r²SCAN run on MoO3 [P63/m] finished: band gap pressure coefficient = -33.7 meV/GPa, calculated band gap volume deformation potential = 1.07 eV, calculated derivative of the smallest direct gap with respect to ln V = 0.82 eV, bulk modulus of elasticity = 31.8 GPa
r²SCAN run on CdKB3O6 [C2/c] finished: band gap pressure coefficient = 69.4 meV/GPa, calculated band gap volume deformation potential = -2.80 eV, calculated derivative of the smallest direct gap with respect to ln V = -3.19 eV, bulk modulus of elasticity = 40.4 GPa
r²SCAN run on ZnAgSrF6 [C2/c] finished: band gap pressure coefficient = -26.5 meV/GPa, calculated band gap volume deformation potential = 1.61 eV, calculated derivative of the smallest direct gap with respect to ln V = 1.59 eV, log-log slope of magnetic moment versus volume = 0.06, bulk modulus of elasticity = 60.8 GPa
r²SCAN run on In2Ir4BaGe4 [I-42m] finished: band gap pressure coefficient = 7.1 meV/GPa, calculated band gap volume deformation potential = -1.00 eV, calculated derivative of the smallest direct gap with respect to ln V = -0.71 eV, bulk modulus of elasticity = 140 GPa
r²SCAN run on BaCa6O(PO4)4 [R-3m] finished: band gap pressure coefficient = 43.5 meV/GPa, calculated band gap volume deformation potential = -4.31 eV, calculated derivative of the smallest direct gap with respect to ln V = -4.29 eV, bulk modulus of elasticity = 99.1 GPa
r2SCAN+rVV10 run on Rb2AgIrCl6 [Fm-3m] finished: band gap pressure coefficient = 16.2 meV/GPa, calculated band gap volume deformation potential = -0.66 eV, calculated derivative of the smallest direct gap with respect to ln V = -0.66 eV, bulk modulus of elasticity = 40.6 GPa
r2SCAN+U run on CoTe6O13 [P-1] finished: band gap pressure coefficient = -1.6 meV/GPa, calculated band gap volume deformation potential = 0.08 eV, calculated derivative of the smallest direct gap with respect to ln V = 0.18 eV, log-log slope of magnetic moment versus volume = 0.01, bulk modulus of elasticity = 48.1 GPa
r2SCAN+rVV10 run on GaSe [P-6m2] finished: band gap pressure coefficient = -64.3 meV/GPa, calculated band gap volume deformation potential = 1.68 eV, calculated derivative of the smallest direct gap with respect to ln V = 1.57 eV, bulk modulus of elasticity = 26.1 GPa; vs observed: pressure slope of the gap = -115 meV/GPa (ε, single crystal, indirect gap, hydrostatic, up to 14 kbar, optical absorption), bulk modulus = 35.5 GPa (synchrotron X-ray diffraction in a diamond anvil cell)
r2SCAN+rVV10 run on Nb4AlTe8 [R3m] finished: band gap pressure coefficient = -33.4 meV/GPa, calculated band gap volume deformation potential = 2.05 eV, calculated derivative of the smallest direct gap with respect to ln V = 2.20 eV, log-log slope of magnetic moment versus volume = 4.98, bulk modulus of elasticity = 61.6 GPa
r2SCAN+rVV10 run on SnS2 [R-3m] finished: band gap pressure coefficient = -126 meV/GPa, calculated band gap volume deformation potential = 3.10 eV, calculated derivative of the smallest direct gap with respect to ln V = 1.02 eV, bulk modulus of elasticity = 24.7 GPa; vs observed: SnS2 (berndtite, P-3m1): bulk modulus = 29 GPa (single crystal, linear P-V fit to 5 GPa, static compression)
r²SCAN run on Cr2ZnO7 [P21] finished: band gap pressure coefficient = -52.8 meV/GPa, calculated band gap volume deformation potential = 0.58 eV, calculated derivative of the smallest direct gap with respect to ln V = 0.09 eV, bulk modulus of elasticity = 10.9 GPa
r²SCAN run on PrB3O6 [C2/c] (remark: 4f levels left out) finished: band gap pressure coefficient = 45.1 meV/GPa, calculated band gap volume deformation potential = -5.64 eV, calculated derivative of the smallest direct gap with respect to ln V = -5.90 eV, bulk modulus of elasticity = 125 GPa